InGaAsSb [P3m1, #156], on the lattice of InAlAsSb by PBE → theoretical E_g 0.00 eV
CdZnTiSe4 [I-4], +3% biaxial strain in the (001) plane by GLLB-SC → theoretical E_g 1.73 eV
Mn2PdCu3O6 [C2] by PBE+U → ΔE_f -1.24 eV/atom
lonsdaleite Ge, +1.5% biaxial strain in the (0001) plane by PBE → atomic volume 24.7 Å³ per atom [observed: unstrained Ge (Fd-3m): volume = 22.63 Å³/atom (diffraction)]